Calculated properties

ordered Hf0.2Ti0.8Se2 (P-3m1, trigonal), neutral selenium vacancy (site 4 of 5), 45-atom cell by PBE+D3(BJ) → D(E) averaged from about 0.4 eV below to about 0.4 eV above EF 0.378 states/eV per atom
(010)-oriented N2 Sr1 V1 surface (P21/c, monoclinic), 11.0 Å film by PBEsol → theoretical VBM–CBM gap 0.0 eV
Cr4Mo3WN8 (P-3m1) by PBE (remark: doubtful) → volume per atom 9 Å^3/atom
Al4 O8 Pb1 Sn1 (Pm, monoclinic) by r2SCAN (remark: doubtful) → harmonic average of the effective mass of holes over crystal directions 2.647 m0
(100)-oriented Pd1 Pt1 surface (C2/m, monoclinic), 4.6 Å film by PBE → mean nearest-neighbour distance 2.756 Å, height difference between the highest and lowest nuclei in the film 2.398 Å, minimum distance between any two atoms 2.736 Å
LaSbTe (P4/nmm) by PBE → volume per atom 31 Å^3/atom
ordered W0.5Mo0.5S2, freestanding sheet, under +1% of biaxial strain in its plane by PBE → electron affinity χ 4.2 eV
thortveitite-type Mg2As2O7 (C2/m) by PBEsol → a-axis length 6.474 Å, b-axis lattice constant 8.614 Å, cell length c 4.801 Å, crystal density 3.945 g/cm3, mean nearest-neighbour distance 1.766 Å, angle between the a and c axes of the conventional cell 102.5 ° [measured: a = 6.567, b = 8.524, c = 4.739 Å (X-ray diffraction, on the paper's own axes), density = 3.982 g/cm³ (thortveitite type, directly measured density)]
zinc-blende GaP (F-43m), neutral P vacancy, 32-atom cell by PBE (remark: doubtful) → total magnetic moment per cell 0.333 μ_B, largest on-site spin moment 0.049 μ_B
ordered Sc0.75In0.25N (C2/m, monoclinic), carbon-for-nitrogen substitution (site 1 of 5), 6.25% C by PBEsol → a-axis length 11.12 Å, b-axis lattice constant 6.373 Å, cell length c 5.576 Å, mean distance between the dopant and its 6 nearest neighbours 2.274 Å, relative variation of the volume per atom 0.683 %
ordered Ga0.5Al0.5N (Pmc21, orthorhombic), silicon-for-gallium substitution, 1 in 8 by PBEsol → energy of substitution 0.7 eV
Cd6 Mg2 S1 Se4 Te3 (Cm, monoclinic) by LAK → theoretical VBM–CBM gap 1.6 eV
(100)-oriented C1 Ge5 surface (Imm2, orthorhombic), 5.7 Å film by RPBE → D(E) averaged from about 0.2 eV below to about 0.2 eV above EF 0.402 states/eV per atom
Bi1 S4 Ta1 (Cm, monoclinic), neutral bismuth vacancy, 36-atom cell, from the pure elements by r2SCAN+D3(BJ)-ATM → E_form 1.7 eV
(110)-oriented Be1 Ni1 surface (Pm-3m, cubic), 7.3 Å film by WC → D(E) averaged from about 0.2 eV below to about 0.2 eV above EF 0.478 states/eV per atom
Ag3 Au1 Mg4 (Im-3m, cubic), neutral magnesium-on-silver antisite defect, 64-atom cell, from the pure elements by PBEsol → E_form 0.5 eV
(11-20)-oriented Ca3 S2 Se1 surface (P-6m2, hexagonal), 10.0 Å film by r2SCAN → surface energy γ 0.9 J m-2
ilmenite ZnSnO3, aluminum-for-tin substitution, 1 in 8 by PBE → total magnetic moment per cell 0.999 μ_B, largest on-site spin moment 0.085 μ_B
ordered Mg0.25Zn0.75O (Pm-3m, cubic), neutral lithium interstitial, 32-atom cell by PBEsol → theoretical largest energy gap near the Fermi level 1.102 eV, theoretical electronic gap between occupied and empty levels 0.000 eV [measured: Mg0.25Zn0.75O (alloy, wurtzite, P63mc): band gap = 3.8 eV (film, 300 K, optical absorption)]
NiPtAg6Cu8 (Pm) by PBEsol → E_f 0.1 eV per atom
Ag by PBE (remark: doubtful) → D(E) averaged from about 0.4 eV below to about 0.4 eV above EF 0.273 states/eV per atom
Mo1 S3 Te1 V1 (P3m1, trigonal), neutral sulfur-on-molybdenum antisite defect, 24-atom cell by HSE03 → total magnetic moment per cell 4.511 μ_B, largest on-site spin moment 1.130 μ_B
Pt4S4Te3Se, sheet by HSE06@PBE → theoretical VBM–CBM gap 1.6 eV
Cu2 Ge2 La1 (I4/mmm, tetragonal), neutral lanthanum vacancy, 25-atom cell, from the pure elements by PET-OMat-S (machine-learned potential) → E_form 4.1 eV
(10-10)-oriented delta′-NbN surface, 7.8 Å film by PBE → work function φ 3.6 eV [measured: NbN (phase not stated): work function = 3.92 eV]
Pt2Mo-type VNi2 (Immm), (001) surface, 11.3 Å film by revPBE (remark: doubtful: it includes the strain energy of another functional's geometry) → surface energy γ 2.5 J m-2
(100)-oriented Ni1 Si1 surface (Pmmn, orthorhombic), 8.9 Å film by PBEsol → surface energy γ 1.8 J m-2
(110)-oriented Ge2 N2 O1 surface (Imm2, orthorhombic), 8.8 Å film by MACE-MPA-0 (machine-learned potential) → surface energy γ 1.5 J m-2
O3 Si1 Zn1 (Imm2, orthorhombic), nitrogen-for-oxygen substitution (site 4 of 4), 8.33% N by r2SCAN → a-axis length 2.758 Å, b-axis lattice constant 10.84 Å, cell length c 5.881 Å, mean distance between the dopant and its 3 nearest neighbours 1.809 Å, relative variation of the volume per atom 1.063 %
diamond (C), (111) slab, 6.2 Å film, hydrogen-capped by LDA → IP 4.1 eV
I1 Te8 (C2, monoclinic), far pair by LDA (remark: doubtful: it includes the strain energy of another functional's geometry) → pair association energy (negative favors association) -0.232 eV
Li2PtSb (F-43m), (110) surface, 18.0 Å film by PBE → work function φ 4.0 eV